Simulation summary

We ran LDA on LaYSc2O6 [Cm] (-1% biaxial strain in the (001) plane) and found that its atomic volume is 12.6 Å3/atom.
We ran PBEsol on As1 In2 P1 [R-3m, rhombohedral] and found that its average DOS within approximately ±0.2 eV of the Fermi level is 0.530 states/eV per atom, its average electron speed at the Fermi level is 7.142 10⁵ m/s, its arithmetic mean of the Voigt and Reuss shear moduli is 32.19 GPa, its Young's modulus (Voigt–Reuss–Hill average) is 84.84 GPa, its elastic modulus C11 is 119.1 GPa and its elastic modulus C12 is 51.38 GPa.
When Bi2 Br1 Cl1 O4 Sr2 [Amm2, orthorhombic] (-2.25% biaxial strain in the (001) plane) is calculated with PBE, the CBM effective mass is 0.69 mₑ.
When Bi1 Cd6 Ga1 [R-3m, rhombohedral] is calculated with PET-OMat-S (machine-learned potential), the E_f is 0.08 eV atom⁻¹.
When Y2AlInN4 [I-4m2] is calculated with AM05, the directionally averaged hole effective mass (harmonic mean) is 0.830 mₑ.
When RuPtS4 [Cmmm] is calculated with PET-OMat-S (machine-learned potential) (remark: without LO-TO splitting), the highest phonon wavenumber at q = 0 (without LO–TO splitting) is 415 cm^-1.
When Ba5 P4 [Pnma, orthorhombic] (+1.6% uniaxial strain along [001]) is calculated with CHGNet 0.3.0+D3(BJ) (machine-learned potential) (remark: doubtful), the energy relative to the unstrained structure is 0.499 meV atom⁻¹ and the longitudinal stress in uniaxial tension (+) or compression (−) is 0.316 GPa.
We ran r2SCAN on O8 V3 W1 [Cmmm, orthorhombic] (remark: doubtful: it includes the strain energy of another functional's geometry) and found that its E_f is -2.56 eV atom⁻¹.
We ran PET-OMat-S (machine-learned potential) on Mo1 Si8 W3 [C2/m, monoclinic] and found that its atomic volume is 13.7 Å3/atom.
We ran RPBE on Ba1 Hf2 O6 Sr1 [P4/mmm, tetragonal] (on the lattice of BaSrTi2O6) (remark: doubtful) and found that its directionally averaged hole effective mass (harmonic mean) is 1.155 mₑ.
When Ca2ZrTiO6 [Fm-3m] is calculated with r2SCAN, the density ρ is 4.137 g/cm^3, the average nearest-neighbor distance is 2.122 angstrom, the a is 7.969 angstrom and the average of the 12 shortest interatomic distances from the Ca site is 2.818 angstrom.
We ran r2SCAN on Ga1 N4 Sc2 Y1 [P4/mmm, tetragonal] (on the lattice of YSc2InN4) and found that its calculated lowest direct band-gap energy E_dir is 0.763 eV.
When a sheet of InSe (+3% biaxial strain in its plane) is calculated with LDA, the conduction band minimum below the vacuum level is 4.07 eV.
When In3 N4 Zr1 [Pm-3m, cubic] is calculated with PBEsol, the density ρ is 8.030 g/cm^3, the average nearest-neighbor distance is 2.334 angstrom, the a is 4.667 angstrom and the average of the 6 shortest interatomic distances from the In site is 2.334 angstrom.
When α-silver antimony sulfide [C2/c, monoclinic] (-0.75% uniaxial strain along [001]) is calculated with PBE, the atomic volume is 24.6 Å3/atom. In the lab, unstrained AgSbS2 (C2/c) shows a volume of 23.17 Å³/atom (diffraction).
When Co1 Ni1 Si4 [P4/mmm, tetragonal] (at 6 GPa) is calculated with PBE, the average DOS within approximately ±0.2 eV of the Fermi level is 0.183 states/eV per atom.
When Fe3 In1 Ir4 [Pmmm, orthorhombic] is calculated with PBE, the electronic density of states at the Fermi level N(EF) is 1.011 states/eV per atom, the near-EF spin polarization is -53.16 % and the maximum local spin moment is 3.099 Bohr magnetons.
When scandium tantalate [Cmc2_1, orthorhombic] (-1.5% uniaxial strain along [010]) is calculated with PBEsol, the calculated band gap Eg is 3.56 eV.
We ran LDA on β-silicon tetrabromide (+0.5% biaxial strain in the (100) plane) and found that its calculated lowest direct band-gap energy E_dir is 3.897 eV.
We ran PW91 on a sheet of InSbSeTe2 and found that its calculated band gap Eg is 0.58 eV.
We ran PW91 on Zr2TiN3 [P21/m] and found that its average DOS within approximately ±0.4 eV of the Fermi level is 0.366 states/eV per atom.
We ran PBEsol on AuAg9In2 [P4/mmm] (+2.4% biaxial strain in the (100) plane, other dimensions held) and found that its average nearest-neighbor distance is 2.916 angstrom, its minimum distance from Au to its nearest neighbors is 2.881 angstrom and its distance from gold to the furthest atom in its first coordination sphere is 2.964 angstrom.
When CuPt-ordered GaAlAs2 [R3m] (at 2 GPa) is calculated with MACE-MPA-0 (machine-learned potential), the wavenumber of the lowest-lying optical phonon at the Brillouin zone centre (negative if imaginary) is 71.23 cm^-1.
We ran PBE on Ge1 O7 Sc2 Si1 [Cm, monoclinic] (at 8 GPa) and found that its low-frequency dielectric constant is 11.4.